DFT results

r2SCAN predicts that Ti2IrPdCu2Al2 (space group P-4m2) has a theoretical band gap of 0.00 eV.
HSE06 predicts that InNbCl<sub>6</sub> (space group C2/m) has a theoretical band gap of 2.45 eV.
HSE06 gives Rb<sub>2</sub>Cu<sub>2</sub>HfSe<sub>4</sub> (space group C2/m) a theoretical band gap of 0.64 eV.
HSE06 predicts that Cs2LiTi3F12 (space group R-3m) has a theoretical band gap of 3.30 eV.
HSE06 predicts that KCa<sub>2</sub>AtO<sub>6</sub> (space group R3) has a theoretical band gap of 2.90 eV.
HSE06 predicts that RbNpO<sub>3</sub> (space group Pm-3m) has a theoretical band gap of 1.58 eV.
r²SCAN+rVV10 gives KHgAsSe3 (space group P21/m) a theoretical band gap of 1.00 eV.
HSE06 predicts that AgSeBr4 (space group C2/c) has a theoretical band gap of 0.52 eV.
HSE06 predicts that ZnNb4Se8 (space group P63/mmc) has a theoretical band gap of 0.00 eV.
HSE06 predicts that Ba<sub>2</sub>LaS<sub>3</sub> (space group C2/m) has a theoretical band gap of 0.00 eV.
HSE06 predicts that Sm3DyO6 (space group R-3) (remark: 4f levels left out) has a theoretical band gap of 5.48 eV.
HSE06 predicts that InS (space group I4/mmm) has a theoretical band gap of 0.62 eV. When InS (orthorhombic, Pnnm) is measured, the band gap is 1.9 eV.
r2SCAN gives HfAgAu (space group I4mm) a theoretical band gap of 0.00 eV.
HSE06 predicts that CuZnCr<sub>4</sub>Se<sub>8</sub> (space group F-43m) has a theoretical band gap of 0.00 eV.
HSE06 predicts that Ba2CeS4 (space group Pbam) has a theoretical band gap of 2.33 eV.
HSE06 predicts that Cs2NaEuCl6 (space group Fm-3m) has a theoretical band gap of 2.53 eV. In the lab, Cs2NaEuCl6 (Fm-3m) shows an optical gap of 3.61 eV (nanostructure, UV-vis absorption).
r2SCAN predicts that HfCoPdZn (space group F-43m) has a theoretical band gap of 0.00 eV.
HSE06 gives KGaSe<sub>3</sub> (space group P1) a theoretical band gap of 2.72 eV.
HSE06 gives CsPb<sub>2</sub>HgBr<sub>8</sub> (space group P-1) a theoretical band gap of 0.00 eV.
HSE06 predicts that LiNO3·3H2O (space group Cmcm) has a theoretical band gap of 5.45 eV.
r2SCAN predicts that Th<sub>2</sub>AuSi<sub>3</sub> (space group P-6m2) has a theoretical band gap of 0.00 eV.
HSE06 predicts that Fr2RbAsI6 (space group Fm-3m) has a theoretical band gap of 3.07 eV.
r2SCAN predicts that Ba3CuTa2O9 (space group C2/m) has a theoretical band gap of 1.00 eV.
HSE06 gives Na<sub>2</sub>U<sub>2</sub>SiO<sub>8</sub>F<sub>2</sub> (space group I4<sub>1</sub>/amd) a theoretical band gap of 4.23 eV.
HSE06 gives NpPO4 (space group P21/c) a theoretical band gap of 3.93 eV.
HSE06 gives Al<sub>2</sub>V<sub>2</sub>O<sub>7</sub> (space group C2/c) a theoretical band gap of 2.52 eV.
HSE06 predicts that Hg<sub>2</sub>SnF<sub>8</sub> (space group C2/m) has a theoretical band gap of 3.37 eV.
r²SCAN+rVV10 gives K<sub>2</sub>PmErTe<sub>4</sub> (space group P2/m) (remark: 4f levels left out) a theoretical band gap of 1.51 eV.
HSE06 gives BaCe<sub>2</sub>NpN<sub>5</sub> (space group Immm) a theoretical band gap of 0.52 eV.
HSE06 gives Mn<sub>6</sub>SbO<sub>12</sub> (space group R-3) a theoretical band gap of 0.00 eV.
HSE06 gives ZnGe<sub>2</sub>Cl<sub>6</sub> (space group C2/c) a theoretical band gap of 3.96 eV.
HSE06 predicts that Ba<sub>7</sub>BiTe<sub>5</sub> (space group Cmcm) has a theoretical band gap of 0.00 eV.